{"formula": "zinc iron fluoride ZnFe2F8", "sg": "C2/m", "xc": "r²SCAN+U", "formation enthalpy [eV/atom]": -2.5}
{"formula": "ZrAu intermetallic", "sg": "Pm-3m", "xc": "PBE", "formation enthalpy [eV/atom]": -0.5}
{"formula": "Sr3N2Te", "sg": "Pnma", "xc": "r2SCAN", "formation enthalpy [eV/atom]": -1.1}
{"formula": "silver bismuth oxide AgBiO2", "sg": "C2/c", "xc": "HSE06", "atomic volume [Å³ per atom]": 23}
{"formula": "zinc manganese fluoride ZnMn2F6", "sg": "Pbcn", "xc": "r2SCAN", "formation enthalpy [eV/atom]": -2.8}
{"formula": "Ga3PTe3", "sg": "Cm", "xc": "HSEsol", "net magnetization [μB/atom]": 0.0}
{"formula": "Be2PH", "sg": "R-3m", "xc": "HSE06", "theoretical minimum vertical gap between the valence and conduction bands [eV]": 3.32}
{"formula": "AgBO2", "sg": "P21/c", "xc": "r²SCAN+rVV10", "density [g/cm³]": 5.58, "energy relative to the most stable decomposition products [meV per atom]": 53, "crystal binding energy relative to isolated atoms [eV/atom]": 5.45}
{"formula": "sodium iron phosphide NaFe2P2", "sg": "I4/mmm", "xc": "r2SCAN", "largest atomic magnetic moment [Bohr magnetons]": 1.80, "magnetic polarization J [T]": 0.00, "abs((N_↑ − N_↓)/(N_↑ + N_↓)) at EF [%]": 0.0, "energy change from FM to the most stable non-FM ordering [meV per magnetic atom]": -24}
{"formula": "NaGdO2", "sg": "I41/amd", "xc": "PBE", "bulk modulus K [GPa]": 92}
{"formula": "Ni3Li2AsO8", "sg": "R-3", "xc": "r²SCAN+U", "remark": "the magnetic order is undecided", "largest atomic magnetic moment [Bohr magnetons]": 0.96, "magnetic polarization J [T]": 0.26, "energy change from FM to the most stable non-FM ordering [meV per magnetic atom]": 0.0}
{"formula": "MnCl2F", "sg": "C2/c", "xc": "r²SCAN+U+rVV10", "net magnetization [μB/atom]": 0.0}
{"formula": "NiMn12Cl20F6", "sg": "P-3", "xc": "r²SCAN+U+rVV10", "atomic volume [Å³ per atom]": 21}
{"formula": "Pb3P2O8", "sg": "C2/m", "xc": "PBE", "atomic volume [Å³ per atom]": 15, "observed": "Pb3P2O8 (C2/c): volume = 13.90 Å³/atom (298 K, diffraction)"}
{"formula": "lanthanum yttrium nickel oxide LaYNi2O6", "sg": "R3", "xc": "r²SCAN+U", "formation enthalpy [eV/atom]": -2.5}
{"formula": "rubidium silver sulfide RbAgS", "sg": "P4/nmm", "xc": "HSE06", "theoretical minimum vertical gap between the valence and conduction bands [eV]": 1.69}
{"formula": "nickel palladium sulfide Ni3PdS4", "sg": "P42/m", "case": "compare: mixture", "xc": "RPBE", "volume calculated with the RPBE functional [Å³ per atom]": 15.85, "formation energy computed using the RPBE functional [eV/atom]": -0.209}
{"formula": "cubic perovskite NiTlF3", "xc": "r²SCAN+U", "atomic volume [Å³ per atom]": 14}
{"formula": "Cs4Li2Pr4Bi5 intermetallic", "sg": "P-3m1", "xc": "r2SCAN", "remark": "4f moments left out", "largest atomic magnetic moment [Bohr magnetons]": 0.06, "magnetic polarization J [T]": 0.01, "abs((N_↑ − N_↓)/(N_↑ + N_↓)) at EF [%]": 26, "energy change from FM to the most stable non-FM ordering [meV per magnetic atom]": 17}
{"formula": "Y6NiI10", "sg": "P-1", "xc": "PBEsol, Reuss's bound at 300 K", "Reuss lower bound on the bulk modulus at T = 300 K from GGA-PBEsol [GPa]": 14}
{"formula": "Mo2Mn3Si", "sg": "P63/mmc", "xc": "r2SCAN", "net magnetization [μB/atom]": 0.0}
{"formula": "RbBe2BO3F2", "sg": "R-3c", "xc": "r2SCAN", "density [g/cm³]": 2.96, "energy relative to the most stable decomposition products [meV per atom]": -31, "crystal binding energy relative to isolated atoms [eV/atom]": 5.80}
{"formula": "gallium chromium chloride GaCrCl3", "sg": "Cc", "xc": "r²SCAN+U", "net magnetization [μB/atom]": 0.8}
{"formula": "hafnium osmium beryllium silicide Hf3Os3BeSi2", "sg": "P-62m", "case": "compare: mixture", "xc": "RPBE", "volume calculated with the RPBE functional [Å³ per atom]": 15.35, "formation energy computed using the RPBE functional [eV/atom]": -0.768}